r²SCAN predicts that Hf₃TiNi₂Pd₂Ge₄ (space group Cmm2, #35) has a V/N of 17.3 Å³ per atom.
r²SCAN gives K₂HfO₃ (space group Cmc2₁, #36) a V/N of 17.6 Å³ per atom.
r²SCAN+rVV10 gives ZnCo₂Se₄ (space group Fd3̄m, #227) a V/N of 18.3 Å³ per atom.
r²SCAN predicts that Hf₆Se₂S (space group P3̄m1, #164) (spin-unpolarized) has a V/N of 20.3 Å³ per atom.
r²SCAN+rVV10 gives LiLuZn₂Te₄ (space group R3m, #160) a V/N of 29.0 Å³ per atom.
r²SCAN gives Fe7Te6 (space group Cmm2) a V/N of 23.8 Å³ per atom.
r²SCAN+rVV10 gives MgCd₄Te₅ (space group I4̄m2, #119) a V/N of 34.4 Å³ per atom.
r²SCAN gives Mg₂SeS (space group P4̄m2, #115) a V/N of 24.4 Å³ per atom.
r²SCAN+rVV10 predicts that TlDyI₃Br (space group Pc, #7) has a V/N of 41.0 Å³ per atom.
r²SCAN+rVV10 gives Li₂IrSi₃ (space group P6₃/mmc, #194) a V/N of 14.0 Å³ per atom.
r²SCAN+U gives Cu13Mg6Co3RhSb3O26 (space group C2) a V/N of 11.3 Å³ per atom.
As measured, ThOs2 (Fd-3m) has a volume of 19.13 Å³/atom (diffraction). r²SCAN predicts that ThOs₂ (space group P6₃/mmc, #194) has a V/N of 19.0 Å³ per atom.